Calculated properties

Q: What does HSE06 give for CdCl2-type cobaltous chloride (at the r2SCAN+U+rVV10 geometry)?
A: The theoretical VBM–CBM gap is 4.23 eV.
In experiments on it, the optical gap is 3.35 eV (single crystal, charge-transfer absorption edge).